First-principles data

crystal & space group & functional & result & measured \\
\hline
Mo₂N₅Nb₃ & P-6m2 & DFT-PBEsol & crystallographic density Dx 8.667 g cm⁻³; mean NN distance 2.192 Å; lattice constant a 2.907 Å; length of lattice vector c 14.16 Å; average distance from the Mo site to its 6 nearest neighbors 2.176 Å & - \\
CdSc2Zn & P4/mmm & DFT (r2SCAN) & crystallographic density Dx 5.527 g cm⁻³; mean NN distance 2.929 Å; average distance between Cd and its 14 nearest neighbours 3.212 Å & - \\
Au₄InLa & F-43m & DFT (r2SCAN) & crystallographic density Dx 13.57 g cm⁻³; mean NN distance 2.979 Å; lattice constant a 7.988 Å; average distance from the Au site to its 6 nearest neighbors 2.824 Å & - \\
IrRu & R-3m & DFT (r2SCAN) & crystallographic density Dx 17.57 g cm⁻³; mean NN distance 2.695 Å; lattice constant a 2.695 Å; length of lattice vector c 13.22 Å; average distance from the Ru site to its 12 nearest neighbors 2.696 Å & - \\
AlGeIn₃O₈ & Cm & DFT (r2SCAN) & crystallographic density Dx 5.999 g cm⁻³; mean NN distance 1.947 Å; lattice constant a 12.51 Å; b 3.108 Å; length of lattice vector c 10.01 Å; ∠(a, c) of the conventional cell 125.5 ° & - \\
ordered ScTe₀.₅Se₀.₅ & R3m & DFT (r2SCAN) & crystallographic density Dx 5.428 g cm⁻³; mean NN distance 2.761 Å; lattice constant a 3.899 Å; length of lattice vector c 20.67 Å; shortest interatomic distance involving Sc 2.677 Å & - \\
AlAsB₃N₃ & Pm & DFT (r2SCAN) & crystallographic density Dx 3.652 g cm⁻³; mean NN distance 1.611 Å; lattice constant a 5.022 Å; b 2.685 Å; length of lattice vector c 6.117 Å; ∠(a, c) of the conventional cell 103.6 ° & - \\
SSiY₂ & P4/mmm & DFT (r2SCAN) & crystallographic density Dx 4.264 g cm⁻³; mean NN distance 2.847 Å; lattice constant a 4.034 Å; length of lattice vector c 5.695 Å; average distance from the S site to its 6 nearest neighbors 2.851 Å & - \\
ordered In₂Se₂.₅S₀.₅ & Pm & hybrid DFT (HSE06) & crystallographic density Dx 5.302 g cm⁻³; mean NN distance 2.606 Å; lattice constant a 6.829 Å; b 3.989 Å; length of lattice vector c 10.42 Å; ∠(a, c) of the conventional cell 102.2 ° & - \\
InSSeY & R3m & DFT-PBEsol & crystallographic density Dx 5.003 g cm⁻³; mean NN distance 2.838 Å; lattice constant a 3.990 Å; length of lattice vector c 22.73 Å; average distance from the Y site to its 6 nearest neighbors 2.785 Å & - \\
Li₂O₃Sn & Cmmm & hybrid DFT (HSE06) & crystallographic density Dx 4.854 g cm⁻³; mean NN distance 1.980 Å; lattice constant a 4.147 Å; b 9.514 Å; length of lattice vector c 3.132 Å; average distance from the Sn site to its 6 nearest neighbors 2.067 Å & Li2O3Sn (β, C2/c): density 4.98 g/cm³ (single crystal, X-ray density, X-ray diffraction) \\
In2AlGaTe4 & P1 & DFT-PBEsol & crystallographic density Dx 5.887 g cm⁻³; mean NN distance 2.788 Å; lattice constant a 6.604 Å; b 6.647 Å; length of lattice vector c 6.960 Å; average distance from the Te site to its 2 nearest neighbors 2.646 Å & - \\
Ti2NbIr & Ama2 & DFT (r2SCAN) & crystallographic density Dx 9.855 g cm⁻³; mean NN distance 2.588 Å; lattice constant a 5.094 Å; b 7.112 Å; length of lattice vector c 7.085 Å; average distance from the Ti site to its 14 nearest neighbors 2.930 Å & - \\
stannite-type Cu₂Se₄SnZn & - & DFT (r2SCAN) & crystallographic density Dx 5.634 g cm⁻³; mean NN distance 2.438 Å; lattice constant a 5.690 Å; length of lattice vector c 11.42 Å; average distance between Se and its 4 nearest neighbours 2.469 Å & density 5.67 g/cm³ (stannite, 298 K), a = 5.688, c = 11.401 Å (powder XRD) \\
KBaI3 & Cmcm & DFT (r2SCAN) & crystallographic density Dx 3.826 g cm⁻³; mean NN distance 3.459 Å; lattice constant a 4.917 Å; b 15.87 Å; length of lattice vector c 12.40 Å; average distance between Ba and its 6 nearest neighbours 3.446 Å & - \\
GaH₁₂NSn₃ & R3m & HSE06+D3 & crystallographic density Dx 2.886 g cm⁻³; mean NN distance 1.693 Å; lattice constant a 11.28 Å; length of lattice vector c 7.084 Å; average distance from the Sn site to its 3 nearest neighbors 1.699 Å & - \\